DFT results

r²SCAN run on orthorhombic Ta4Mo2ZnSn (Pmmm) finished: ρ = 13.30 g/cm^3, energy of cohesion = 5.96 eV per atom, electronic DOS g(EF) = 0.998 per eV per atom
r²SCAN run on Li2Cr2O7 (C2/m) finished: net magnetic moment μ = 0.0 μB/atom
r²SCAN run on normal spinel Mg2TiO4 finished: atomic volume = 10 Å^3/atom
r2SCAN+rVV10 run on monoclinic HgSn2Br6 (C2/m) finished: enthalpy of formation = -0.7 eV per atom
GGA-PBEsol run on tetragonal Na2C2O4 (I41/amd), window: 100 400 finished: frequency of the most intense Raman mode in the 100–400 cm⁻¹ range = 118 1/cm, dS/dΩ of the strongest Raman line within 100–400 cm⁻¹ = 84.7 10⁻⁹ per cm and steradian, total Raman efficiency S_tot in the 100–400 cm⁻¹ window without LO lines = 99.2 10⁻⁹ per cm and steradian, Raman area ratio A_peak/A_total (strongest peak within 100–400 cm⁻¹ over full spectrum) = 55 %, highest zone-centre vibrational wavenumber excluding the longitudinal-optical (LO) shift = 1581 1/cm; vs measured: Na2C2O4 (P21/c): highest zone-centre phonon 1643 cm⁻¹ (Raman microprobe)
vdW-DF3-opt2 run on KCdF3 (R-3c) finished: ρ = 4.23 g/cm^3, ΔE vs. competing phases = 8 meV atom⁻¹
the Bethe-Salpeter equation (on r2SCAN's bands) run on Ba3I2F4 (I4/mmm) finished: BSE binding energy of the lowest singlet exciton = 0.665 eV, energy separation from S1 to the first bright excitonic state = 199 meV, singlet–triplet energy gap ΔEST = 135.1 meV
GGA-PBEsol run on hexagonal Ba2Hg2InSn (P-6m2) finished: ρ = 7.92 g/cm^3, electronic DOS g(EF) = 0.80 per eV per atom
r²SCAN run on orthorhombic NaAgO2 (Pnma) finished: enthalpy of formation = -0.8 eV per atom
r²SCAN run on orthorhombic Sr2AuSi3 (Fmmm) finished: photon-energy span of the hyperbolic band = 0.00 eV, chroma C* = 4, L* = 70, CIELAB a* = -2, b* (yellowness/blueness) = -3, lowest of the three principal plasma energies = 1.37 eV
r²SCAN run on orthorhombic ScRh2H3 (Imm2) finished: enthalpy of formation = -0.4 eV per atom
r²SCAN run on Zr3O (P6322) finished: ρ = 6.70 g/cm^3, ΔE vs. competing phases = 7 meV atom⁻¹, energy of cohesion = 6.49 eV per atom, electronic DOS g(EF) = 0.69 per eV per atom
r²SCAN run on tetragonal CdZnGe2As4 (I-4) finished: enthalpy of formation = -0.2 eV per atom
r²SCAN run on cubic AlN (Fm-3m) finished: ρ = 4.14 g/cm^3, ΔE vs. competing phases = 168 meV atom⁻¹, energy of cohesion = 5.65 eV per atom; vs measured: AlN (P63mc): cohesive energy 266 kcal/mol (atomization energy per formula unit); AlN (wurtzite, P63mc): density 3.26 g/cm³ (300 K)
HSE run on CuBe2BS4 (Pmc21) finished: calculated Eg = 3.7 eV
r²SCAN run on orthorhombic Na3AsS4 (Cmc21) finished: enthalpy of formation = -0.9 eV per atom
GGA-PBEsol run on trigonal K2MgPb6 (P-3m1) finished: electron-phonon-coupling-weighted log-average phonon energy = 5.2 meV, London magnetic penetration depth of the defect-free crystal = 61 nm, clean-limit coherence length = 307 nm, relative width of the superconducting gap distribution on the Fermi surface = 39 %, λ × mean-squared phonon energy = 39 meV²
r2SCAN+rVV10 run on rhombohedral PbBi2Nb2S4 (R-3m) finished: atomic volume = 23 Å^3/atom
r2SCAN+rVV10 with independent particles and HSE06's gap run on orthorhombic NaCuCO3 (Ibca) finished: high-frequency dielectric constant ε∞ in the independent-particle approximation = 3.58, reciprocal dispersive power = 15.8, polarization anisotropy of the absorption onset = 1.33 eV, linear absorption coefficient at a wavelength of 589 nm = 0.00 per μm
r²SCAN run on tetragonal Hf2TcIr (P4/mmm) finished: enthalpy of formation = -0.9 eV per atom
r²SCAN run on BaLa2ZnS5 (I4/mcm) finished: enthalpy of formation = -2.2 eV per atom
GGA-PBEsol run on orthorhombic Sc3Ru2Ge3 (Cmcm) finished: minimum directional plasma frequency = 1.58 eV, max. eigenvalue of the ωp tensor = 2.68 eV, root-mean-square Fermi speed ⟨v_F²⟩^(1/2) = 2.67 10⁵ m/s, product of bulk resistivity and electron mean free path = 30.9 10⁻¹⁶ Ω m², ρλ figure of merit along the optimum axis = 20.4 10⁻¹⁶ Ω m², highest ρλ among the transport axes = 49.3 10⁻¹⁶ Ω m²
r²SCAN run on YAgS2 (I41md) finished: atomic volume = 22 Å^3/atom
r2SCAN, of the electrons alone, at long wavelengths run on Nd8Ti8O19Se9 (C2/m) finished: refractive index = 2.687, n_max − n_min = 0.264